Crystal, Symmetry, System, Theory, Remark, Volume per atom [Å3/atom], observed
Ga₂AlBN₄, "R3m, #160", -, AM05, -, 9.8, -
Rb₂AgNbO₄, "I4̄, #82", -, MACE-MPA-0 (machine-learned potential), -, 21.1, -
lithium aluminum telluride, "P3̄m1, #164", -, LDA, -, 22.8, -
Mn₃HgS₃Te, "Pmm2, #25", -, r²SCAN, not the ground state, 25.3, -
Sc₂InSbTe₆, "Cm, #8", -, r²SCAN+D3(BJ), -, 31.3, -
Cr3N2, R-3m, -, r²SCAN, -, 9.8, -
Mg₄ZrSnO₈, "P2/m, #10", -, MACE-MPA-0 (machine-learned potential), -, 11.8, -
TaAu2Ga, Cmmm, -, r²SCAN, -, 17.1, -
YMn₂Cd, "R3m, #160", -, PBEsol, doubtful, 18.7, -
beta-gallium(III) selenide, -, -, r²SCAN+D3(BJ)-ATM, -, 24.7, volume = 24.56 Å³/atom (diffraction)
InGa₂P₂As, "I4̄m2, #119", +1.2% biaxial strain in the (001) plane, r²SCAN, -, 23.1, -
lithium peroxide, "P4₂/mnm, #136", -, HSE06, -, 9.7, LiO (P63/mmc): volume = 8.47 Å³/atom (diffraction)
zinc orthovanadate, "P1̄, #2", at 10 GPa, MACE-MPA-0 (machine-learned potential), -, 11.1, -
KNaLiP, R3m, -, MACE-MPA-0 (machine-learned potential), -, 26.6, -
Ti₈Fe₂ZnCd, "I4/mmm, #139", +0.75% uniaxial strain along [001], r²SCAN, -, 15.7, -
Ga₃AsSb₂, "P3m1, #156", -, PET-OMat-S (machine-learned potential), -, 28.0, -